First-principles data

HSE06 predicts that Nb1 O5 V1 (space group P4, no. 75) has a computed band gap of 3.31 eV.
HSE06 gives As2S3 (space group C2) a computed band gap of 1.97 eV. When As2S3 (monoclinic alpha (orpiment), P21/c) is measured, the band gap is 2.7 eV (optical absorption).
optB86b-vdW gives 2H-NbS₂ a computed band gap of 0.00 eV. Experiment gives NbS2 (P63/mmc) a band gap of 0 eV (a metal, no gap).
r²SCAN predicts that C1 Ga1 Hf2 N5 (space group P6̄m2, no. 187) has a computed band gap of 2.53 eV.
HSE06 predicts that CuGaGeSiAs2P2 (space group P1) has a computed band gap of 1.13 eV.
r²SCAN gives Ag1 O2 Pb1 (space group R3̄m, no. 166) a computed band gap of 0.00 eV.
r2SCANh gives Be1 N4 Si2 Zn1 (space group I4̄, no. 82) a computed band gap of 4.78 eV.
r²SCAN gives Al2 La1 Zn2 (space group I4/mmm, no. 139) a computed band gap of 0.00 eV.
HSE06 gives Ba1 O7 P2 Pd1 (space group Pnma, no. 62) a computed band gap of 3.25 eV.
DD-r2SCANH with spin-orbit coupling gives CuAu-ordered Ga₀.₅Al₀.₅N (space group P4̄m2, no. 115) a computed band gap of 4.90 eV.
DD-r2SCANH with spin-orbit coupling predicts that ZnGe2Se (space group R3m) has a computed band gap of 1.00 eV.
HSE06 gives Lu3 O6 Y1 (space group Ia3̄, no. 206) a computed band gap of 5.51 eV.
DD-r2SCANH with spin-orbit coupling gives ordered In₀.₂Al₀.₈N (space group Cmc2₁, no. 36) a computed band gap of 4.94 eV. When In0.2Al0.8N (alloy, P63mc) is measured, the band gap is 4.44 eV (film, in the basal plane, 300 K, spectroscopic ellipsometry).
r2SCAN+rVV10 predicts that As1 Cd4 I5 (space group P3m1, no. 156) has a computed band gap of 0.00 eV.
HSE06 gives C1 Hf2 N4 (space group P3̄m1, no. 164) a computed band gap of 3.54 eV.
TASK predicts that In1 S2 Y1 (space group R3̄m, no. 166) has a computed band gap of 1.88 eV.
HSE06 predicts that Be2 F8 K3 Na1 (space group P3̄m1, no. 164) has a computed band gap of 9.27 eV.
r²SCAN predicts that Sc2ZrN3 (space group I4/mmm) has a computed band gap of 0.00 eV.
r²SCAN predicts that Be1 N2 Zr1 (space group P3m1, no. 156) has a computed band gap of 2.31 eV.
HSE06 predicts that Bi3 Dy1 O13 Pb1 Si3 (space group P3̄, no. 147) (remark: 4f levels left out) has a computed band gap of 4.86 eV.
DD-r2SCANH with spin-orbit coupling gives As1 S4 Tl3 (space group I4̄3m, no. 217) a computed band gap of 1.91 eV. Experimentally, As1 S4 Tl3 (Pnma) has a band gap of 1.8 eV.
HSE06 gives C1 Os7 Tc2 (space group P6̄m2, no. 187) a computed band gap of 0.00 eV.
HSE06 predicts that Be3 Co1 S4 (space group P4̄3m, no. 215) has a computed band gap of 2.96 eV.
DD-RSH-CAM with spin-orbit coupling gives Zn2Si2As3P (space group C2) a computed band gap of 1.75 eV.
r2SCAN+rVV10 gives pyrite-type CdS₂ a computed band gap of 1.57 eV.
HSE06 gives luzonite-type In₀.₇₅Ga₀.₂₅As (space group P4̄3m, no. 215) a computed band gap of 0.58 eV. Experimentally, In0.75Ga0.25As (alloy, F-43m) has a band gap of 0.57 eV (13 K, photoluminescence).
r2SCAN+rVV10 predicts that Hg3Mo8Se16 (space group P-3m1) has a computed band gap of 1.20 eV.
HSE06 predicts that Al1 Be2 Mg1 N3 (space group R3m, no. 160) has a computed band gap of 5.36 eV.
HSE06 gives Hf3 N6 Y2 (space group C2/m, no. 12) a computed band gap of 1.47 eV.
r²SCAN gives Ni1 P3 Si4 (space group R3m, no. 160) a computed band gap of 0.00 eV.
HSEsol predicts that Au1 In1 Mg1 S3 (space group R3m, no. 160) has a computed band gap of 2.52 eV.
HSE06 gives Ag1 Al4 K2 Na1 S8 (space group P1̄, no. 2) a computed band gap of 3.62 eV.